DFT results

* Li2PtH6 [Fm-3m, #225], +1% uniaxial strain parallel to [110]: HSE computed energy band gap 3.85 eV
* Cs4RbKSb2 [P-6m2, #187]: DFT-LDA (remark: doubtful: the gap is so narrow that the bands may be inverted) conduction-band effective mass 0.16 mₑ
* C8H9N3O2Se2 [P-1, #2]: rVV10 mean atomic volume 10.7 Å^3/atom
* LiLuNiGe [F-43m, #216]: HSE conduction-band effective mass 0.41 mₑ
* ZrAgF6 [Fm-3m, #225]: r²SCAN electronic DOS in a window of about ±0.2 eV centered on the Fermi energy 0.736 states/eV per atom
* LiLa2AgO2S2 [P-4m2, #115]: DFT-LDA hole effective mass (harmonic mean over directions) 0.611 mₑ
* Y2Ag2MgGa2 [P1, #1], P1 ordering: GGA-PBEsol enthalpy of formation -0.40 eV atom⁻¹
* SbTlF6 [R-3, #148]: HSEsol computed energy band gap 5.53 eV
* β-InSe [P6_3/mmc, #194]: B3LYP computed direct gap E_g,dir 1.530 eV; vs lab value: band gap 1.34 eV (12 K, photoluminescence)
* C10H8Cl2F2N2Pt [P-1], at 0.5 GPa: r2SCAN+D3(BJ) conduction-band effective mass 2.13 mₑ
* PbGeSi3 [Imm2, #44], cell parameters taken from SnGeSi3: GGA-PBEsol computed energy band gap 0.00 eV
* In3LaAs2 [P-3m1, #164]: GGA-PBEsol electronic DOS in a window of about ±0.2 eV centered on the Fermi energy 0.519 states/eV per atom